Computed values

HgSeTe3Zn3 (No. 25), [100]–[010] shear strain: +1.12%
functional: GGA-PBEsol
remark: without LO-TO splitting
maximum zone-center phonon frequency (no LO-TO splitting): 196 cm-1

CHf3N3Ti (No. 47)
functional: MACE-MPA-0 (machine-learned potential)
remark: without LO-TO splitting
maximum zone-center phonon frequency (no LO-TO splitting): 583 cm-1

AlO4V (No. 216)
functional: LDA+U
remark: without LO-TO splitting
maximum zone-center phonon frequency (no LO-TO splitting): 1048 cm-1

AgBS2 (No. 15)
functional: HSE06+D3
remark: without LO-TO splitting
maximum zone-center phonon frequency (no LO-TO splitting): 843 cm-1

zinc-blende AlAs (F-43m), -0.75% biaxial strain in the (001) plane
functional: r²SCAN
remark: without LO-TO splitting
maximum zone-center phonon frequency (no LO-TO splitting): 363 cm-1
measured: unstrained AlAs (zinc blende, F-43m): highest zone-centre phonon 363 cm⁻¹ (Raman)

Nb2W5 (R-3m), +1% biaxial strain in the (0001) plane
functional: HSE12s
remark: doubtful: differences from other cells or methods may come from unequal k-meshes, smearings or other settings; without LO-TO splitting
maximum zone-center phonon frequency (no LO-TO splitting): 254 cm-1

CNbZr2 (No. 63)
functional: HSE
remark: without LO-TO splitting
maximum zone-center phonon frequency (no LO-TO splitting): 513 cm-1

VSe (P63/mmc), +2% uniaxial strain along [0001], other dimensions held
functional: HSE
remark: not the ground state; without LO-TO splitting
maximum zone-center phonon frequency (no LO-TO splitting): 252 cm-1

AsGa3InSb3 (No. 156)
functional: r²SCAN
remark: without LO-TO splitting
maximum zone-center phonon frequency (no LO-TO splitting): 244 cm-1

AgCaSe4SrY (No. 10), +0.8% (001) biaxial strain
functional: r²SCAN
remark: without LO-TO splitting
maximum zone-center phonon frequency (no LO-TO splitting): 225 cm-1

MoS3TaTe (No. 156)
functional: HSE06+D3(BJ)
remark: without LO-TO splitting
maximum zone-center phonon frequency (no LO-TO splitting): 427 cm-1

MoN6Zr5 (No. 164)
functional: PET-OMAD-S (machine-learned potential)
remark: without LO-TO splitting
maximum zone-center phonon frequency (no LO-TO splitting): 552 cm-1

Cu2O2PbSe2Sr (No. 156), in the SrPbCu2O2S2 lattice
functional: rVV10
remark: without LO-TO splitting
maximum zone-center phonon frequency (no LO-TO splitting): 504 cm-1

Ca4SSe2Te (No. 115)
functional: GGA-PBEsol
remark: without LO-TO splitting
maximum zone-center phonon frequency (no LO-TO splitting): 295 cm-1

CoNiS2 (No. 115)
functional: rVV10
remark: not the ground state; without LO-TO splitting
maximum zone-center phonon frequency (no LO-TO splitting): 327 cm-1

Pd2Ti3W (No. 65), at 1.5 GPa
functional: EAM (force field)
remark: doubtful: it relaxed to a cell whose proportions differ from the given one's by over 8%; without LO-TO splitting
maximum zone-center phonon frequency (no LO-TO splitting): 261 cm-1

GeSSc2Te3 (No. 160)
functional: r²SCAN+rVV10
remark: without LO-TO splitting
maximum zone-center phonon frequency (no LO-TO splitting): 288 cm-1

CaHe2TiF6 (Fm-3m)
functional: r²SCAN
remark: without LO-TO splitting
maximum zone-center phonon frequency (no LO-TO splitting): 652 cm-1

Hf3TaC (Pm-3m)
functional: GGA-PBEsol
remark: without LO-TO splitting
maximum zone-center phonon frequency (no LO-TO splitting): 562 cm-1

Li5Mn (No. 65)
functional: GGA-PBEsol
remark: not the ground state; without LO-TO splitting
maximum zone-center phonon frequency (no LO-TO splitting): 379 cm-1

C2H2O4 (P21/c)
functional: PBEsol+D3
remark: without LO-TO splitting
maximum zone-center phonon frequency (no LO-TO splitting): 1945 cm-1

Sr2Ca2Mg2AsP3 (Cm), +0.75% shear strain between [001] and [010]
functional: r²SCAN
remark: without LO-TO splitting
maximum zone-center phonon frequency (no LO-TO splitting): 344 cm-1

SnMo2S5Se (Cm), -3% biaxial strain in the (001) plane, other dimensions held
functional: r²SCAN+rVV10
remark: without LO-TO splitting
maximum zone-center phonon frequency (no LO-TO splitting): 466 cm-1

KLaRbTe4Y (No. 10), +1.6% (001) biaxial strain
functional: r²SCAN
remark: without LO-TO splitting
maximum zone-center phonon frequency (no LO-TO splitting): 158 cm-1

BaO6Ta2 (No. 162)
functional: GGA-PBEsol
remark: without LO-TO splitting
maximum zone-center phonon frequency (no LO-TO splitting): 759 cm-1

Al3As2GaPSb (No. 6)
functional: r²SCAN
remark: without LO-TO splitting
maximum zone-center phonon frequency (no LO-TO splitting): 409 cm-1

Pb7Sn3 (No. 12)
functional: r²SCAN
remark: without LO-TO splitting
maximum zone-center phonon frequency (no LO-TO splitting): 74 cm-1

Au3MgTi2 (No. 123)
functional: GGA-PBEsol
remark: without LO-TO splitting
maximum zone-center phonon frequency (no LO-TO splitting): 243 cm-1

Al3InN6Sc2 (No. 164)
functional: GGA-PBEsol
remark: without LO-TO splitting
maximum zone-center phonon frequency (no LO-TO splitting): 734 cm-1

Mo4Nb3 (No. 160)
functional: GGA-PBEsol
remark: without LO-TO splitting
maximum zone-center phonon frequency (no LO-TO splitting): 256 cm-1

AgBaGaZn2 (No. 44), at 4 GPa
functional: GGA-PBEsol
remark: without LO-TO splitting
maximum zone-center phonon frequency (no LO-TO splitting): 198 cm-1

HfMg2O4 (No. 227), at 16 GPa
functional: r²SCAN
remark: without LO-TO splitting
maximum zone-center phonon frequency (no LO-TO splitting): 865 cm-1